HSE06 gives Ca2Mn3As2O2 (I-4m2) a volume of 17 Å^3/atom.

PBEsol gives B3As2Sb (P3m1) (-1.5% biaxial strain in the (10-10) plane) a volume of 15 Å^3/atom.

r2SCAN+D3(BJ) gives HfZrPtS6 (P3m1) a volume of 21 Å^3/atom.

HSE06 predicts that In2Ga4PAs5 (P3m1) has a volume of 24 Å^3/atom.

MS1 gives C40 chromium disilicide (P6_222) (-2.4% [0001] uniaxial strain) a volume of 12 Å^3/atom. Experiment gives unstrained CrSi2 (P6422) a volume of 12.02 Å³/atom (diffraction).

r2SCAN gives Ba3SiO (Imma) a volume of 31 Å^3/atom.

rVV10 predicts that Sb2Se2Te (R-3m) (-3% [11-20] uniaxial strain) has a volume of 30 Å^3/atom. As measured, unstrained Sb2Se2Te (R3m) has a volume of 28.79 Å³/atom (diffraction).

HSE06 predicts that Ag2In2SSe3 (C2) has a volume of 27 Å^3/atom.